DFT results

[Boltzmann equation in PET-MAD, on a structure that the potential relaxed and DFT didn't] Zn2ZrMo4N8 (space group P2/m, #10), temperature: 300 (remark: without scattering by electrons; metallic, and in good metals electrons carry most of the heat; the lattice part leaves out scattering by electrons, so may be too high): average lattice thermal conductivity at 300 K from the Boltzmann transport equation with a machine-learned potential = 14.87 W/mK, lattice contribution to the thermal conductivity at 300 K, maximum over all directions (Boltzmann transport, machine-learnt potential) = 24.99 W/mK, smallest eigenvalue of κ_lat (ML potential, phonon BTE, T = 300 K) = 4.91 W/mK, κ_ph anisotropy ratio (max/min, 300 K, MLFF + BTE) = 5.09, average isotopically pure lattice thermal conductivity at 300 K (BTE, machine-learning potential) = 17.32 W/mK, lattice thermal conductivity along the a axis at 300 K from the Boltzmann transport equation with a machine learning interatomic potential = 14.70 W/mK
[Boltzmann equation in PET-MAD, on a structure that the potential relaxed and DFT didn't] lutetium disilicate (Lu2Si2O7) (space group C2/m, #12), temperature: 300: average lattice thermal conductivity at 300 K from the Boltzmann transport equation with a machine-learned potential = 8.13 W/mK, lattice contribution to the thermal conductivity at 300 K, maximum over all directions (Boltzmann transport, machine-learnt potential) = 10.14 W/mK, smallest eigenvalue of κ_lat (ML potential, phonon BTE, T = 300 K) = 6.21 W/mK, κ_ph anisotropy ratio (max/min, 300 K, MLFF + BTE) = 1.63, average isotopically pure lattice thermal conductivity at 300 K (BTE, machine-learning potential) = 8.14 W/mK, average fractional linewidth Γ/ω at T = 300 K from the phonon BTE with an ML potential = 1.83 %; vs observed: thermal conductivity = 8.7 W/(m K) (polycrystal, 295 K, steady-state thermoreflectance)
[Boltzmann equation in PET-MAD, on a structure that the potential relaxed and DFT didn't] radium selenide (RaSe) (space group Fm-3m, #225), temperature: 300: average lattice thermal conductivity at 300 K from the Boltzmann transport equation with a machine-learned potential = 1.37 W/mK, lattice contribution to the thermal conductivity at 300 K, maximum over all directions (Boltzmann transport, machine-learnt potential) = 1.37 W/mK, smallest eigenvalue of κ_lat (ML potential, phonon BTE, T = 300 K) = 1.37 W/mK, κ_ph anisotropy ratio (max/min, 300 K, MLFF + BTE) = 1.00, average isotopically pure lattice thermal conductivity at 300 K (BTE, machine-learning potential) = 1.37 W/mK, average fractional linewidth Γ/ω at T = 300 K from the phonon BTE with an ML potential = 6.08 %
[Boltzmann equation in PET-MAD, on a structure that the potential relaxed and DFT didn't] K3AgBa4Hf4Nb4O24 (space group P-43m, #215), temperature: 300: average lattice thermal conductivity at 300 K from the Boltzmann transport equation with a machine-learned potential = 3.59 W/mK, lattice contribution to the thermal conductivity at 300 K, maximum over all directions (Boltzmann transport, machine-learnt potential) = 3.59 W/mK, smallest eigenvalue of κ_lat (ML potential, phonon BTE, T = 300 K) = 3.59 W/mK, κ_ph anisotropy ratio (max/min, 300 K, MLFF + BTE) = 1.00, average isotopically pure lattice thermal conductivity at 300 K (BTE, machine-learning potential) = 3.60 W/mK, average fractional linewidth Γ/ω at T = 300 K from the phonon BTE with an ML potential = 2.69 %